DFT results

We ran PET-MAD-S 1.6 (machine-learned potential) on Cu2ZnGeSe2Te2 [Fmm2] (remark: without LO-TO splitting) and found that its highest-frequency Γ mode without LO–TO splitting is 234 cm^-1.
We ran MACE-MPA-0 (machine-learned potential) on Lu<sub>2</sub>Rh<sub>3</sub>Ge [#166] (remark: without LO-TO splitting) and found that its highest-frequency Γ mode without LO–TO splitting is 259 cm^-1.
When Mg2Zn2SnWO8 [C2/m] is calculated with SevenNet-l3i5 (machine-learned potential) (remark: without LO-TO splitting), the highest-frequency Γ mode without LO–TO splitting is 598 cm^-1.
We ran rev-vdW-DF2 on SiTe [#36] (remark: without LO-TO splitting) and found that its highest-frequency Γ mode without LO–TO splitting is 497 cm^-1.
When LaLuCu2O2Se2 [P4mm] (-2.4% uniaxial strain along [100]) is calculated with DFT-PBEsol (remark: without LO-TO splitting), the highest-frequency Γ mode without LO–TO splitting is 506 cm^-1.
When Cs<sub>2</sub>Sn<sub>2</sub>Cl<sub>5</sub>I [#38] ((001) biaxial strain, ε = +1%) is calculated with DFT-r2SCAN (remark: without LO-TO splitting), the highest-frequency Γ mode without LO–TO splitting is 263 cm^-1.
We ran SOGGA11 on Ba2MgS3 [Immm] (remark: without LO-TO splitting) and found that its highest-frequency Γ mode without LO–TO splitting is 244 cm^-1.
When CsCdGaCl<sub>6</sub> [#149] (at the lattice parameters of CsPbGaCl<sub>6</sub>) is calculated with DFT-r2SCAN (remark: without LO-TO splitting), the highest-frequency Γ mode without LO–TO splitting is 265 cm^-1.
We ran DFT-PBEsol on GaAl3Sb3As [Pmm2] (-1.5% biaxial strain in the (100) plane) (remark: without LO-TO splitting) and found that its highest-frequency Γ mode without LO–TO splitting is 349 cm^-1.
When Au<sub>3</sub>Al [#123] is calculated with PET-MAD-S 1.6 (machine-learned potential) (remark: without LO-TO splitting), the highest-frequency Γ mode without LO–TO splitting is 153 cm^-1.
We ran PET-MAD-S 1.6 (machine-learned potential) on KBrF<sub>2</sub> [#166] (remark: without LO-TO splitting) and found that its highest-frequency Γ mode without LO–TO splitting is 473 cm^-1.
When NiB [Cmcm] is calculated with PET-OMAD-S (machine-learned potential) (remark: without LO-TO splitting), the highest-frequency Γ mode without LO–TO splitting is 770 cm^-1.
We ran DFT-PBEsol on Pr2Fe3CuB4 [No. 21] (remark: without LO-TO splitting) and found that its highest-frequency Γ mode without LO–TO splitting is 635 cm^-1.
We ran DFT-r2SCAN on SiGe [#69] (remark: without LO-TO splitting) and found that its highest-frequency Γ mode without LO–TO splitting is 495 cm^-1. When Si0.5Ge0.5 (diamond-type random alloy, Fd-3m) is measured, the highest zone-centre phonon is 490 cm⁻¹ (film, 300 K, Raman scattering).
We ran DFT-PBEsol on Pt<sub>2</sub>Cu<sub>2</sub>AsPS<sub>4</sub> [#8] (remark: without LO-TO splitting) and found that its highest-frequency Γ mode without LO–TO splitting is 433 cm^-1.
We ran HSE06+D3(BJ) on HfZrSe3Te [P3m1] (-0.75% uniaxial strain along [1-100]) (remark: without LO-TO splitting) and found that its highest-frequency Γ mode without LO–TO splitting is 270 cm^-1.
When FeIr<sub>7</sub> [#225] (P = 10 GPa) is calculated with SevenNet-l3i5 (machine-learned potential) (remark: not the ground state; without LO-TO splitting), the highest-frequency Γ mode without LO–TO splitting is 203 cm^-1.
We ran SevenNet-0 (machine-learned potential) on TiNbNi [#107] (remark: without LO-TO splitting) and found that its highest-frequency Γ mode without LO–TO splitting is 236 cm^-1.
When Sn<sub>7</sub>C [#25] is calculated with DFT (LDA) (remark: without LO-TO splitting), the highest-frequency Γ mode without LO–TO splitting is 509 cm^-1.
We ran GFN1-xTB (tight binding) on 1T-NbSe<sub>2</sub> (remark: without LO-TO splitting) and found that its highest-frequency Γ mode without LO–TO splitting is 273 cm^-1.
When BeCd<sub>4</sub>Se<sub>3</sub>Te<sub>2</sub> [#44] (P = 3 GPa) is calculated with DFT-PBEsol (remark: without LO-TO splitting), the highest-frequency Γ mode without LO–TO splitting is 454 cm^-1.
When Ag2SiS3 [C2/c] is calculated with PET-OMat-S (machine-learned potential) (remark: without LO-TO splitting), the highest-frequency Γ mode without LO–TO splitting is 518 cm^-1.
We ran DFT-PBEsol on hcp Al [#194] (shear strain of +2.4% between the [1-100] and [0001] directions) (remark: without LO-TO splitting) and found that its highest-frequency Γ mode without LO–TO splitting is 320 cm^-1.
When A15 Ta<sub>3</sub>Au is calculated with PET-OMAD-S (machine-learned potential) (remark: without LO-TO splitting), the highest-frequency Γ mode without LO–TO splitting is 231 cm^-1.